- MnFeNi2 (space group Pmmm, no. 47): MEAM (force field) arithmetic mean of the Voigt and Reuss shear moduli 69.27 GPa, isotropic Young's modulus in the Voigt–Reuss–Hill (VRH) scheme 183.4 GPa
- ordered Hg0.5Zn0.5Se (space group P63mc, no. 186): Stillinger-Weber (force field) arithmetic mean of the Voigt and Reuss shear moduli 22.44 GPa, isotropic Young's modulus in the Voigt–Reuss–Hill (VRH) scheme 59.74 GPa, elastic stiffness c11 100.2 GPa, elastic stiffness c12 47.41 GPa, elastic stiffness c13 38.56 GPa, elastic stiffness c33 84.44 GPa
- Na3AsS4 (sodium thioarsenate) (space group I-43m, no. 217): LDA arithmetic mean of the Voigt and Reuss shear moduli 12.20 GPa, isotropic Young's modulus in the Voigt–Reuss–Hill (VRH) scheme 32.41 GPa, elastic stiffness c11 57.09 GPa, elastic stiffness c12 18.55 GPa, elastic stiffness c44 8.91 GPa
- Cu3Au-type Ni3Mn: PET-OMat-S (machine-learned potential) arithmetic mean of the Voigt and Reuss shear moduli 90.45 GPa, isotropic Young's modulus in the Voigt–Reuss–Hill (VRH) scheme 232.0 GPa, elastic stiffness c11 246.6 GPa, elastic stiffness c12 143.7 GPa, elastic stiffness c44 131.9 GPa
- SnSi2Ge3 (space group I-4m2): GGA-PBEsol arithmetic mean of the Voigt and Reuss shear moduli 46.46 GPa, isotropic Young's modulus in the Voigt–Reuss–Hill (VRH) scheme 114.2 GPa, elastic stiffness c11 140.1 GPa, elastic stiffness c12 22.74 GPa, elastic stiffness c13 47.23 GPa, elastic stiffness c33 116.7 GPa
- Mg3Bi2 (magnesium bismuthide) (space group P-3m1, no. 164), on the lattice of Mg3Sb2: GGA-PBEsol (remark: doubtful) arithmetic mean of the Voigt and Reuss shear moduli 20.16 GPa, isotropic Young's modulus in the Voigt–Reuss–Hill (VRH) scheme 53.62 GPa, elastic stiffness c11 78.64 GPa, elastic stiffness c12 46.94 GPa, elastic stiffness c13 33.23 GPa, elastic stiffness c33 88.80 GPa; vs measured: unstrained Mg3Bi2 (P-3m1): shear modulus = 13.4 GPa (resonant ultrasound spectroscopy), Young's modulus = 36 GPa (by resonant ultrasound spectroscopy)
- HfO2 (space group Pca21): PET-OMat-S (machine-learned potential) arithmetic mean of the Voigt and Reuss shear moduli 109.3 GPa, isotropic Young's modulus in the Voigt–Reuss–Hill (VRH) scheme 278.6 GPa, Poisson's ratio (Voigt–Reuss–Hill average) 0.274, longitudinal wave velocity of the polycrystalline aggregate 5.824 km s⁻¹, polycrystalline transverse sound velocity 3.248 km s⁻¹, Debye temperature ΘD from the average sound velocity 480.6 K; vs measured: HfO2 (P21/c): shear modulus = 109.2 GPa (powder, sonic resonance at room temperature), Debye temperature = 484 K (polycrystal, from elastic constants, from sonic-resonance elastic moduli); HfO2 (phase not stated): Young's modulus = 220 GPa, Poisson's ratio = 0.25 (bulk value)
- YScV2O6 (space group P-3m1, no. 164): MACE-MPA-0 (machine-learned potential) arithmetic mean of the Voigt and Reuss shear moduli 58.33 GPa, isotropic Young's modulus in the Voigt–Reuss–Hill (VRH) scheme 156.1 GPa, elastic stiffness c11 240.1 GPa, elastic stiffness c12 147.4 GPa, elastic stiffness c13 115.0 GPa, elastic stiffness c33 217.8 GPa